First-principles data

At the PET-OMAD-S (machine-learned potential) level, TaCu (R3̄m) shows a volume of 15.0 A^3/atom.

Experimentally, BaTiO3 (R3m) has a volume of 12.83 Å³/atom (diffraction). According to rigid-ion Morse (force field), rhombohedral BaTiO₃ (remark: doubtful) has a volume of 12.8 A^3/atom.

According to rVV10, SnGe2ZnO4 (Pmm2) has a volume of 16.5 A^3/atom.

Experiment gives BaS (Fm-3m) a volume of 32.58 Å³/atom (diffraction). According to SevenNet-l3i5 (machine-learned potential), rock-salt BaS (Fm-3m) has a volume of 33.7 A^3/atom.

At the PBEsol level, ordered GeS₁.₅Se₀.₅ (P1) shows a volume of 24.4 A^3/atom.

When BiVO4 (I41/amd) is measured, the volume is 14.63 Å³/atom (diffraction). According to PBEsol, tetragonal zircon BiVO4 (I41/amd) has a volume of 14.3 A^3/atom.

According to PBEsol, ordered In₀.₇₅Al₀.₂₅P (P3m1) has a volume of 24.1 A^3/atom.

At the rev-vdW-DF2 level, YCl (R3̄m) shows a volume of 27.4 A^3/atom.

According to PBEsol, CoNiAl₂ (P4/mmm) has a volume of 11.5 A^3/atom.

According to MACE-MPA-0 (machine-learned potential), YAgSi (P6̄2m) has a volume of 20.2 A^3/atom.

According to PBE, ordered Sn₀.₇₅Si₀.₂₅ (P4̄m2) has a volume of 31.9 A^3/atom.

According to PBEsol, Cu₄Ag₂GaSn (Amm2) has a volume of 14.5 A^3/atom.

Measurements on NaF (Fm-3m) find a volume of 12.44 Å³/atom (303 K, diffraction). According to PET-OMat-S+D3(BJ) (machine-learned potential), rock-salt NaF has a volume of 12.3 A^3/atom.

At the PET-OMat-S (machine-learned potential) level, Mo3Al3Si2Ge (C2) shows a volume of 14.7 A^3/atom.

At the PBEsol level, rock-salt MgSe (Fm-3m) shows a volume of 20.2 A^3/atom.

Experiment gives CuInS2 (I-42d) a volume of 21.22 Å³/atom (diffraction). At the PET-OMAD-S+D3(BJ) (machine-learned potential) level, roquesite (CuInS₂) shows a volume of 20.1 A^3/atom.

According to PBE+D3(BJ), In₃GaSe₃S (P3m1) has a volume of 27.2 A^3/atom.

According to PET-OMAD-S (machine-learned potential), WS₃ (Pm3̄m) has a volume of 25.0 A^3/atom.

According to SevenNet-0 (machine-learned potential), Na8SnGeO6 (P1) has a volume of 16.5 A^3/atom.

At the PBEsol level, ordered InP₀.₅Sb₀.₅ (Cm) shows a volume of 29.8 A^3/atom.

Experimentally, BeBr2 (Ibam) has a volume of 26.77 Å³/atom (diffraction). At the r2SCAN+D3(BJ) level, BeBr₂ (Ibam) shows a volume of 26.4 A^3/atom.

According to PET-MAD-S 1.6 (machine-learned potential), ordered Ge₀.₇₅Sn₀.₁₂₅Si₀.₁₂₅ (Pm) has a volume of 24.0 A^3/atom.

As measured, AlCu (C2/m) has a volume of 14.03 Å³/atom (diffraction). At the MACE-MPA-0 (machine-learned potential) level, eta2-AlCu shows a volume of 14.0 A^3/atom.

According to SevenNet-0 (machine-learned potential), Pb₄MoWO₁₀ (Cm) has a volume of 18.8 A^3/atom.

When CsI (Pm-3m) is measured, the volume is 47.62 Å³/atom (diffraction). According to PBEsol, CsCl-type CsI has a volume of 46.0 A^3/atom.

When ZrN (Fm-3m) is measured, the volume is 11.99 Å³/atom (diffraction). According to PET-OMat-S (machine-learned potential), rock-salt ZrN (Fm3̄m) has a volume of 12.1 A^3/atom.

At the PBE level, SrNi₂Ge₂ (I4/mmm) shows a volume of 18.2 A^3/atom.

At the SevenNet-0 (machine-learned potential) level, GaAl₂As₃ (Immm) shows a volume of 18.8 A^3/atom.

At the MEAM (force field) level, FePd (P63/mmc) shows a volume of 13.6 A^3/atom.

According to PBEsol, Rb₃Ge₃Br₂ClI₆ (Cm) has a volume of 36.8 A^3/atom.

According to PBEsol, SrGaGeH (P3m1) has a volume of 18.6 A^3/atom.

At the PBE+D3(BJ) level, cubic Cs₂AgBiI₆ shows a volume of 44.5 A^3/atom.